crystal & symmetry & case & experimental value & functional & remark & result \\
\hline
P2TeO8 & C2/m & - & - & rVV10 & doubtful: it relaxed to a cell whose proportions differ from the given one's by over 8% & effective mass of electrons 1.38 m0 \\
LuNb$_{2}$Al$_{4}$ & No. 139 & +2% biaxial strain in the (001) plane & - & DFT-PBEsol & - & V/N 18 Å3/atom \\
KFeO$_{6}$Cl & No. 149 & at 5 GPa & - & DFT (r2SCAN) & - & maximum site-projected spin moment 1.742 Bohr magnetons \\
ordered CuIn$_{0.5}$Al$_{0.5}$Se$_{2}$ & No. 39 & - & - & DFT (r2SCAN) & - & formation energy -0.6 eV atom⁻¹ \\
SrCF & C2/m & -4.5% biaxial strain in the (001) plane, other dimensions held & - & hybrid DFT (HSE06) & - & mean nearest-neighbor separation 2.045 Å; minimum first-shell distance around C 1.243 Å; d$_{max}$ from C to its first coordination shell 1.243 Å \\
BaCa$_{2}$Al & No. 63 & - & - & MACE-MPA-0 (machine-learned potential) & doubtful: it relaxed to a cell whose proportions differ from the given one's by over 8% & isotropic shear modulus μ (Hill approximation) 9.71 GPa; isotropic Young's modulus in the Voigt–Reuss–Hill (VRH) scheme 24.76 GPa; Poisson's ratio (Voigt–Reuss–Hill average) 0.275; polycrystalline longitudinal elastic wave velocity v$_{l}$ 3.492 km/s; shear sound speed (polycrystalline) 1.945 km/s; θ$_{D}$ from elastic constants 189.3 K \\
sulfur dioxide & No. 41 & +1.6% uniaxial strain along [100] & unstrained SO2 (Aea2): volume = 18.45 Å³/atom (143 K, diffraction) & rev-vdW-DF2 & doubtful: two programs disagree under rev-vdW-DF2 & V/N 17 Å3/atom \\
ordered TiS$_{0.5}$Se$_{1.25}$Te$_{0.25}$ & No. 156 & - & - & rev-vdW-DF2 & - & V/N 21 Å3/atom \\
Sc$_{3}$Sb$_{2}$Se & No. 71 & - & - & DFT (r2SCAN) & - & θ$_{D}$ from elastic constants 338.5 K \\
Ti$_{2}$VIr$_{2}$CoAl$_{2}$ & No. 115 & P-4m2 order with 33% unlike pairs & - & PET-OMat-S (machine-learned potential) & - & energy per atom referenced to the P-4m2-ordered phase with 100% unlike pairs 82.63 meV/atom \\
Ca$_{3}$La$_{6}$BC$_{2}$Ga$_{3}$ & No. 12 & - & - & MACE-MPA-0 (machine-learned potential) & - & lowest zone-center optical phonon frequency (negative if imaginary) -31.15 cm^-1 \\
HfNiGeSi & No. 129 & - & - & MACE-MPA-0 (machine-learned potential) & - & formation energy -0.6 eV atom⁻¹ \\
gallium antimonide & No. 10 & - & - & DFT-PBEsol & - & Sb-site bond length averaged over the 12 nearest neighbours 3.188 Å \\
CaHgGe & No. 186 & - & - & hybrid DFT (HSE06) & doubtful: it includes the strain energy of another functional's geometry & structural energy difference relative to the P63/mmc form -31.72 meV/atom \\
CrPt$_{7}$ & No. 225 & - & - & DFT (r2SCAN) & - & net magnetization 0.5 μB per atom \\
Hf3Si2GeN8 & Cm & at 10 GPa & - & PET-OMAD-S (machine-learned potential) & - & V/N 10 Å3/atom \\
Pd$_{5}$Sn & No. 12 & - & - & MACE-MPA-0 (machine-learned potential) & without LO-TO splitting & highest optical phonon frequency at Γ 201 cm^-1 \\
SrBi$_{2}$O$_{4}$ & No. 12 & -1% biaxial strain in the (100) plane & - & rev-vdW-DF2 & - & strain energy 1.165 meV/atom; avg. in-plane stress (+ = tension) -0.794 GPa \\
Hf$_{4}$Ru$_{5}$Zn & No. 123 & at 15 GPa & - & TASK & - & electronic DOS in a window of about ±0.2 eV centered on the Fermi energy 0.274 states/eV per atom \\
BaAlBr$_{6}$ & No. 225 & at 3 GPa & - & DFT (r2SCAN) & - & electronic DOS in a window of about ±0.2 eV centered on the Fermi energy 1.115 states/eV per atom \\
C5H12Cl2N2Pd & P212121 & at 4.5 GPa & - & r2SCAN+rVV10 & doubtful & effective mass of electrons 4.98 m0 \\
Ag5F4I & I4/m & - & - & hybrid DFT (HSE06) & - & V/N 18 Å3/atom \\
Pb3HfMn2O9 & P-3m1 & - & - & TASK & - & hole effective mass (harmonic mean over directions) 0.689 m0; maximum site-projected spin moment 2.992 Bohr magnetons \\
BaCrS$_{2}$ & No. 129 & +1.5% biaxial strain in the (001) plane & - & WC & - & net magnetization 1.0 μB per atom \\